Computed values

| formula | space group | case | theory | remark | volume [Å³/atom] | measured |
|---|---|---|---|---|---|---|
| LaY2GaO6 | P3m1 | - | GGA-PBE | - | 14 | - |
| GaVC₂ | P3m1 | [0001] axis strained uniaxially by +1.5% | r²SCAN | doubtful: it relaxed to a cell whose proportions differ from the given one's by over 8% | 12 | - |
| BaTiS₃ | Pm-3m | - | LDA | - | 21 | BaTiS3 (P63/mmc): volume 22.92 Å³/atom (diffraction) |
| Ga2PSb | R3m | - | PBE+D3(BJ) | - | 24 | - |
| Na3FeO4 | Pmn21 | - | MACE-MPA-0 (machine-learned potential) | - | 13 | - |
| W₄S₃Se₅ | Cm | [010] axis strained uniaxially by +3% | PET-OMat-S+D3(BJ) (machine-learned potential) | - | 19 | - |
| CoNiAl₂ | R3m | - | EAM (force field) | doubtful: it relaxed to a cell whose proportions differ from the given one's by over 8% | 14 | - |
| wurtzite GaSb | P6₃mc | - | LDA | - | 28 | - |
| InAg₃O₂ | Cmme | - | GGA-PBE | - | 19 | - |
| Ti₂S₃Te | P3m1 | - | PBE+D3(BJ) | - | 20 | - |
| LiSbS2 | Pmmm | at 4 GPa | LDA | - | 20 | - |
| HfMoCo₂Si₂ | Pmc2₁ | (001)-plane biaxial strain: -0.75% | PET-MAD-S 1.6 (machine-learned potential) | - | 13 | - |